DFT results

According to PBE+D3(BJ), orthorhombic W3MoSe6Te2 (space group #25) has a heat of formation of -0.46 eV atom⁻¹.
At the DFT (LDA) level, tetragonal ZnGeSi2N4 (space group #82) shows a heat of formation of -0.75 eV atom⁻¹.
At the DFT-PBEsol level, rhombohedral Sn5Ga3 (space group #166) shows a heat of formation of 0.04 eV atom⁻¹.
According to DFT-r2SCAN, MgV2O6 (space group Fm-3m) has a heat of formation of -2.32 eV atom⁻¹. In the lab, MgV2O6 (C2/m) shows a formation enthalpy of -2208.3 kJ/mol (298 K).
According to DFT-PBE, PtCo3GeSi3 (space group Pm) (remark: doubtful: it includes the strain energy of another functional's geometry) has a heat of formation of -0.46 eV atom⁻¹.
At the DFT-PBEsol level, Na5NiSN2 (space group P4/mmm) shows a heat of formation of -0.24 eV atom⁻¹.
At the DFT-PBEsol level, cubic Mn6FeCu (space group #200) (remark: doubtful: it includes the strain energy of another functional's geometry) shows a heat of formation of 0.09 eV atom⁻¹.
At the DFT-PBE level, trigonal InGaNAs (space group #156) shows a heat of formation of 0.22 eV atom⁻¹.
At the DFT-PBE level, rhombohedral ScRuAl2O6 (space group #146) shows a heat of formation of -2.46 eV atom⁻¹.
According to RPBE, rocksalt NaI (remark: doubtful: the reference from which the result counts may be unsound) has a heat of formation of -1.45 eV atom⁻¹. Experiment gives NaI (Fm-3m) a formation enthalpy of -287.7 kJ/mol (compiled standard enthalpy).
According to DFT-PBE, triclinic LiAuS2 (space group #2) (ordered P-1 structure with 64% unlike-atom pairs) has a heat of formation of -0.44 eV atom⁻¹.
According to LAK, hexagonal Ru2Al3 (space group #194) (remark: doubtful: it includes the strain energy of another functional's geometry) has a heat of formation of -0.27 eV atom⁻¹.
At the DFT-PBE level, cubic BaSrZr2O6 (space group #225) shows a heat of formation of -3.40 eV atom⁻¹.
According to DFT-PBEsol, tetragonal Sr2TiBiO6 (space group #123) (remark: doubtful: it includes the strain energy of another functional's geometry) has a heat of formation of -2.51 eV atom⁻¹.
According to DFT-r2SCAN, BaSrHf2O6 (space group Cmmm) has a heat of formation of -3.63 eV atom⁻¹.
According to PBEsol+D3(BJ), trigonal Ag2CdSn (space group #156) (remark: doubtful: it includes the strain energy of another functional's geometry) has a heat of formation of 0.12 eV atom⁻¹.